- Hg₂SiSe₄ (I4̄2m), in the unit cell of Hg₂SiS₄: DFT-HSE06 computed direct band gap 1.873 eV, isotropic shear modulus μ (Hill approximation) 14.49 GPa, VRH-averaged elastic modulus E 39.67 GPa, elastic tensor component C11 69.97 GPa, elastic tensor component C12 34.26 GPa, elastic tensor component C13 47.01 GPa
- stannite SnHgCu₂S₄, under 8 GPa pressure: DFT-HSE06 computed direct band gap 0.921 eV, median ħω of optical transitions 5.214 eV [measured: SnHgCu2S4 (I-42m) at ambient pressure: band gap = 0.9 eV (powder, diffuse reflectance)]
- Ga₄InP₃Sb₂ (Imm2), ε_[001] = -0.8%, uniaxial: DFT-HSE06 computed direct band gap 0.785 eV, E_strained − E_unstrained 0.414 meV/atom, stress along the uniaxial loading direction (positive for tension) -0.638 GPa
- Pb₂Se₃ (C2/c), in the unit cell of Pb₂Te₃: M06-SX computed direct band gap 1.397 eV
- Hf3Se4Te2 (C2/m), at 2 GPa: r2SCAN+D3(BJ) (remark: doubtful: the gap is so narrow that the bands may be crossed or inverted) computed direct band gap 0.416 eV
- LuYSi₂O₇ (C2), in the unit cell of YLuGe₂O₇: BLYP computed direct band gap 4.682 eV
- AlGa₇As₂Sb₆ (Pm): PBE0-1/3 computed direct band gap 1.441 eV
- K2LaNb5O15 (P4/mbm): BEEF-vdW computed direct band gap 2.341 eV